In3Cd2ZnTa in C2/m / optB86b-vdW / electronic density of states near the Fermi level (within about 0.2 eV): 0.277 states/eV per atom
Sn2NiCoIn2 in R3m / PBEsol / ΔEf: -0.1 eV atom⁻¹
MgCs2I4 in P21/m / r2SCAN / V/N: 50 A^3/atom
Cu3Ge in Pm-3m / MVS / electronic density of states near the Fermi level (within about 0.2 eV): 0.289 states/eV per atom / average Fermi velocity: 10.47 10⁵ m/s
Rh3P2 in P-4m2 / optB86b-vdW / electronic density of states near the Fermi level (within about 0.2 eV): 0.511 states/eV per atom
ZnFe8Zr3 in R3m, FM state / OFR2 (remark: doubtful: it includes the strain energy of another functional's geometry) / ΔEf: -0.2 eV atom⁻¹
Cd6Se5Te in C2/m, external pressure of 2 GPa / PBEsol / electronic density of states near the Fermi level (within about 0.4 eV): 0.278 states/eV per atom
MoO3-II in P21/m / MVS / computed direct band gap: 3.251 eV [measured: MoO3 (orthorhombic alpha-MoO3, Pnma): smallest direct gap 3.2 eV (nanostructure, diffuse reflectance spectroscopy)]
PtRhScMg in F-43m / PBEsol / lowest optical-branch frequency at the BZ center (negative for an imaginary mode): 135.0 cm^-1
Ir3MoTa4 in I4/mmm / r2SCAN / V/N: 16 A^3/atom
MnCr4AgSe8 in F-43m / PBEsol / magnetic moment: 1.1 μB per atom
Pd5Ni in P-62m / MS-PBEl / magnetic moment: 0.5 μB per atom
La2PtAs2 in P63/mmc / LDA / electronic density of states near the Fermi level (within about 0.2 eV): 0.215 states/eV per atom
C6H6N4O2 in P-1, -1.5% biaxial strain in the (001) plane / HSE06+D3 / longest center-to-vertex distance in the N coordination polyhedron: 1.332 Å / strain component in the direction normal to (001): 1.550 %
AlCu2Ag2 in Imm2, uniaxial strain ∥ [100]: -2% / r2SCAN / electronic density of states near the Fermi level (within about 0.2 eV): 0.259 states/eV per atom / σ (uniaxial, tension positive): -0.987 GPa
Cd2PbSnBr4I4 in P-1, under biaxial strain of +0.75% in the (100) plane / LDA / electron band mass: 0.33 m_e
K2Rb2TeSe in Imma / MACE-MPA-0 (machine-learned potential) / K0: 13 GPa
TaCaNO2 in Imma / r2SCAN / V/N: 13 A^3/atom
Ag10Au2In3Bi in Pmmm / MACE-MPA-0 (machine-learned potential) / ΔEf: 0.0 eV atom⁻¹
Rb3ClBr2 in P-3m1, lattice parameters set to Cs3ClBr2 values / HSE06 / C33: 12.25 GPa / C44: 4.32 GPa / VRH Poisson's ratio: 0.172 / longitudinal wave velocity of the polycrystalline aggregate: 2.082 km/s / transverse acoustic velocity vT in polycrystalline form: 1.311 km/s / Debye temperature from elastic constants: 118.6 K
CFN in I4mm, at 4 GPa / HSE06+D3 / computed energy band gap: 7.7 eV
In2Ga3Al2As7 in R3m / PET-OMat-S (machine-learned potential) / Hill shear modulus: 32.72 GPa / isotropic Young's modulus in the Voigt–Reuss–Hill (VRH) scheme: 82.38 GPa / C11: 105.2 GPa / C12: 35.40 GPa / C13: 28.74 GPa / C33: 116.9 GPa
Ti2FeCo2 in Immm / PBEsol / electronic density of states near the Fermi level (within about 0.2 eV): 1.232 states/eV per atom / spin polarisation near the Fermi level: -18.05 % / largest on-site spin moment: 1.464 μ_B
In2Pu in Cmmm / PBEsol (remark: not the ground state; doubtful) / ΔEf: -0.3 eV atom⁻¹